r2SCAN+rVV10 run on HfBaBr6 (space group P63/m) finished: ρ = 4.71 g/cm³, E_hull (compound itself excluded from the hull) = 59 meV per atom, E_coh per atom = 4.11 eV/atom
r2SCAN+rVV10 run on KBiPt2O6 (space group C2/m) finished: ρ = 7.16 g/cm³, E_hull (compound itself excluded from the hull) = 192 meV per atom, E_coh per atom = 4.18 eV/atom
HSEsol run on CaPo (space group Fm-3m) finished: magnetization M = 0.00 Bohr magnetons per atom
GGA-PBE run on Pt2YbSb (space group P63/mmc) finished: magnetization M = 0.00 Bohr magnetons per atom
r²SCAN run on Ca2NaN6 (space group Immm) finished: E_f = -0.44 eV/atom
r²SCAN run on HgIr2Ca2 (space group Immm) finished: ρ = 10.16 g/cm³, E_hull (compound itself excluded from the hull) = 152 meV per atom, E_coh per atom = 4.19 eV/atom, DOS(E_F) = 0.51 per eV per atom
r2SCAN+rVV10 run on Bi2SmO4Br (space group P4/mmm) finished: cell volume per atom = 17.6 Å3/atom [observed: volume 17.56 Å³/atom (diffraction)]
r²SCAN run on GdSF (gadolinium sulfofluoride) (space group P4/nmm) finished: E_f = -3.31 eV/atom
r2SCAN+U run on RbAgFeF6 (space group P4/nmm) finished: ρ = 4.09 g/cm³, E_hull (compound itself excluded from the hull) = 35 meV per atom
r²SCAN run on Co4NiGa (space group P-6) finished: E_f = -0.03 eV/atom
r2SCAN+rVV10 run on RuCuLiF6 (space group C2) finished: largest local moment = 0.76 μ_B, magnetic polarization J = 0.24 T, energy gain of the FM state over the most stable alternative spin configuration = 7 meV per magnetic atom
r2SCAN+rVV10 run on RhLaSi (space group P213) finished: elastic shear modulus = 20 GPa, Young's modulus of elasticity = 56 GPa
r²SCAN run on TeOF2 (space group P21) finished: cell volume per atom = 15.3 Å3/atom [observed: volume 15.07 Å³/atom (diffraction)]
r²SCAN run on Mg4GeSi (space group P4/mmm) finished: E_f = -0.28 eV/atom
r²SCAN run on SnNi8 (space group I4/mmm) finished: cell volume per atom = 11.5 Å3/atom
GGA-PBE run on BaMgGe (space group Pnma) finished: cell volume per atom = 28.9 Å3/atom [observed: BaMgGe (P4/nmm): volume 28.42 Å³/atom (diffraction)]
r²SCAN run on ordered YAs0.25P0.75 (space group R-3m) finished: magnetization M = 0.00 Bohr magnetons per atom
r2SCAN+rVV10 run on AgKCs4As2 (space group P63/mmc) finished: E_f = -0.44 eV/atom
r²SCAN run on InLiCs2F6 (space group R-3m) finished: E_f = -3.01 eV/atom
r2SCAN+D4 run on LaTeBr (space group Pnma) finished: energy required to release solid Br = 2.55 eV/atom, mass fraction released as Br in the first step = 23.1 %
GGA-PBE run on SrHfO3 (strontium hafnium oxide) (space group R-3c) finished: magnetization M = 0.00 Bohr magnetons per atom
HSE run on Hf3GeO8 (space group Pca21) finished: theoretical min. direct gap = 6.17 eV, ρ = 9.41 g/cm³, E_hull (compound itself excluded from the hull) = 51 meV per atom
r2SCAN+D4 run on ZnSe2 (zinc diselenide) (space group P-421m) finished: magnetization M = 0.00 Bohr magnetons per atom
r2SCAN+U run on NaScV3O5 (space group Pmc21) finished: E_f = -2.52 eV/atom